Calculated properties

TM gives Zr₂BiN in P6₃/mmc, hexagonal a DOS near E_F (about ±0.2 eV) of 0.486 states/eV per atom.
DFT-r2SCAN predicts that full-Heusler Co₂FeAl (+1.6% biaxial strain in the (110) plane) has a DOS near E_F (about ±0.2 eV) of 0.338 states/eV per atom, a Fermi-surface average of v_F of 5.246 10⁵ m/s, a degree of spin polarisation around E_F of 10.36 %, a highest spin moment of any atom of 2.967 Bohr magnetons, a M_orb for the most magnetic atomic species of 0.038 Bohr magnetons and an energy relative to the unstrained structure of 7.766 meV/atom. When CoFe0.5Al0.5 (Pm-3m) is measured, the ordered moment is 2.68 μB (film, 10 nm, for Fe, 300 K, XMCD sum rules).
optB88-vdW gives Cd2YPt in Cmcm a DOS near E_F (about ±0.2 eV) of 0.456 states/eV per atom.
DFT-PBEsol gives PbGe₃C₂ in P3m1, trigonal a DOS near E_F (about ±0.2 eV) of 0.170 states/eV per atom.
LDA+SOC predicts that Sn₃ZnS₄ in Pm3̄m, cubic has a DOS near E_F (about ±0.2 eV) of 0.215 states/eV per atom.
DFT-PBEsol gives a sheet of MoReSe₄ (+1% uniaxial strain along a shortest lattice vector) a DOS near E_F (about ±0.2 eV) of 0.456 states/eV per atom, an energy relative to the unstrained structure of 0.943 meV/atom and a σ_2D (uniaxial, tensile positive) of 0.922 N/m.
DFT-r2SCAN gives Sc5Co4Pd in P4/mmm (-2% biaxial strain in the (001) plane) a DOS near E_F (about ±0.2 eV) of 0.368 states/eV per atom and an average in-plane normal stress (+ tensile, − compressive) of -4.753 GPa.
DFT-PBEsol predicts that RhPd in I4₁/amd, tetragonal has a DOS near E_F (about ±0.2 eV) of 1.703 states/eV per atom and a Fermi-surface average of v_F of 3.061 10⁵ m/s.
DFT (LDA) gives MnAl6Sn2 in P-62m a DOS near E_F (about ±0.2 eV) of 0.325 states/eV per atom, a degree of spin polarisation around E_F of -4.92 %, a highest spin moment of any atom of 0.503 Bohr magnetons, a spin-orbit-induced magnetic anisotropy energy (positive for an easy axis) of 0.001 meV/atom, a K_MCA (> 0 for an easy axis) of 0.012 MJ/m³ and a M_orb for the most magnetic atomic species of 0.003 Bohr magnetons.
DFT-r2SCAN gives Ni2Se3 in R-3 a DOS near E_F (about ±0.2 eV) of 0.575 states/eV per atom.
DFT (LDA) gives TaRh₃ in P6₃/mmc, hexagonal a DOS near E_F (about ±0.2 eV) of 0.663 states/eV per atom.
DFT-HSE06 predicts that Ta2TiMoSi4 in Pmm2 (-0.5% uniaxial strain along [010]) has a DOS near E_F (about ±0.2 eV) of 0.315 states/eV per atom, an energy relative to the unstrained structure of 0.341 meV/atom and an axial stress under uniaxial loading (tensile positive) of -1.263 GPa.
DFT-HSE06 gives TmCuGe in P6₃mc, hexagonal a DOS near E_F (about ±0.2 eV) of 0.149 states/eV per atom, a degree of spin polarisation around E_F of 15.14 % and a highest spin moment of any atom of 2.003 Bohr magnetons.
DFT-PBEsol predicts that Zr₃Ga₅ in Pmmm, orthorhombic (on the lattice of Ti3Ga5) has a DOS near E_F (about ±0.2 eV) of 0.384 states/eV per atom.
LDA (VWN) gives ScAuTe₂ in R3̄m, rhombohedral a DOS near E_F (about ±0.2 eV) of 0.194 states/eV per atom and a Fermi-surface average of v_F of 3.930 10⁵ m/s.
TASK gives SnPt2S2Se4 in P3m1 (+2.4% uniaxial strain along [1-100]) (remark: doubtful: the average over energy may be far from the value at the Fermi level itself, and can even change the other way) a DOS near E_F (about ±0.2 eV) of 0.075 states/eV per atom.
SCAN gives Nb₃Au₂ in I4/mmm, tetragonal (+0.5% biaxial strain in the (001) plane) a DOS near E_F (about ±0.2 eV) of 0.649 states/eV per atom.
rev-vdW-DF2 predicts that WAs₂ in I4/mcm, tetragonal has a DOS near E_F (about ±0.2 eV) of 0.614 states/eV per atom, a modulus of rigidity (Hill average) of 71.48 GPa, an E_Hill of 185.9 GPa, a stiffness matrix element C11 of 268.7 GPa, a stiffness matrix element C12 of 69.66 GPa and a stiffness matrix element C13 of 123.8 GPa.
rev-vdW-DF2 gives WRh3 in Pm-3m a DOS near E_F (about ±0.2 eV) of 0.771 states/eV per atom and a Fermi-surface average of v_F of 3.825 10⁵ m/s.
DFT-PBEsol predicts that Y₅CN₄ in I4/m, tetragonal (on the lattice of Sc5CN4) has a DOS near E_F (about ±0.2 eV) of 0.305 states/eV per atom.
BEEF-vdW gives Mg₅Cu₃ in Cmmm, orthorhombic a DOS near E_F (about ±0.2 eV) of 0.307 states/eV per atom.
v2-sregTM predicts that CaIn in Pm3̄m, cubic (on the lattice of CaLi) has a DOS near E_F (about ±0.2 eV) of 0.534 states/eV per atom and a Fermi-surface average of v_F of 8.821 10⁵ m/s.
DFT-HSE06 predicts that NbRh2Zn in Fm-3m has a DOS near E_F (about ±0.2 eV) of 0.506 states/eV per atom.
DFT-PBEsol predicts that TaMo₃ in Immm, orthorhombic (-2% uniaxial strain along [001]) has a DOS near E_F (about ±0.2 eV) of 0.466 states/eV per atom, a Fermi-surface average of v_F of 7.623 10⁵ m/s, an energy relative to the unstrained structure of 5.969 meV/atom and an axial stress under uniaxial loading (tensile positive) of -5.886 GPa.
r2SCAN+SOC gives Na₂Hg₂CaBi₂ in R3̄m, rhombohedral a DOS near E_F (about ±0.2 eV) of 0.331 states/eV per atom.
MS1 predicts that Ti3Ru2Ga3 in P-62m has a DOS near E_F (about ±0.2 eV) of 0.664 states/eV per atom.
rSCAN predicts that Ge in P6/mmm has a DOS near E_F (about ±0.2 eV) of 0.382 states/eV per atom and a Fermi-surface average of v_F of 15.81 10⁵ m/s.
LAK predicts that Si₂Te₅ in C2/m, monoclinic has a DOS near E_F (about ±0.2 eV) of 0.214 states/eV per atom.
DFT-r2SCAN gives MgCu₄P₂ in R3̄m, rhombohedral (+1% uniaxial strain along [11-20]) a DOS near E_F (about ±0.2 eV) of 0.131 states/eV per atom, an energy relative to the unstrained structure of 0.220 meV/atom and an axial stress under uniaxial loading (tensile positive) of 0.824 GPa.
DFT-r2SCAN predicts that CeNi in Cmcm (+1% uniaxial strain along [010], other dimensions held) has a DOS near E_F (about ±0.2 eV) of 2.058 states/eV per atom and a Fermi-surface average of v_F of 1.595 10⁵ m/s.
HSE12s gives V₂CrMn₃ in R3̄m, rhombohedral a DOS near E_F (about ±0.2 eV) of 0.484 states/eV per atom.
r2SCAN+rVV10 gives Sb₂Al₃PAs₄ in Imm2, orthorhombic a DOS near E_F (about ±0.2 eV) of 0.344 states/eV per atom.